DFT results

Ca2HfTiO6 (space group P21/c)
functional: r2SCAN+U
volume: 11.9 Å³/atom

monoclinic Si2O(BO3)2 (space group #8)
functional: r2SCAN+rVV10
volume: 16.3 Å³/atom

rhombohedral AlSiS3 (space group #148)
functional: optB86b-vdW
volume: 19.3 Å³/atom

K2V(PO4)2 (space group C2/m)
functional: r2SCAN+U
volume: 14.3 Å³/atom
experiment: K2V(PO4)2 (P4bm): volume 14.28 Å³/atom (diffraction)

SrSi2 (space group P6/mmm)
functional: r2SCAN
volume: 22.8 Å³/atom
experiment: SrSi2 (P4132): volume 23.26 Å³/atom (diffraction)

triclinic Na2Mo3Se4 (sodium molybdenum selenide) (space group #2)
functional: r2SCAN
volume: 20.9 Å³/atom

Mo8TcBi (space group Cmcm), no spin
functional: r2SCAN+rVV10
volume: 16.9 Å³/atom

triclinic AlV(P2O7)2 (space group #2)
functional: r2SCAN+rVV10
volume: 12.0 Å³/atom

orthorhombic Hf2(O2)(PO4)2 (space group #64)
functional: r2SCAN
volume: 12.2 Å³/atom

tetragonal Cs2K intermetallic (space group #136)
functional: r2SCAN
volume: 106.4 Å³/atom

tetragonal Fe2Co4PdPt8Al (space group #123)
functional: r2SCAN
volume: 13.8 Å³/atom

orthorhombic Mo3GaSi5 (molybdenum gallium silicide) (space group #62)
functional: r2SCAN
volume: 14.3 Å³/atom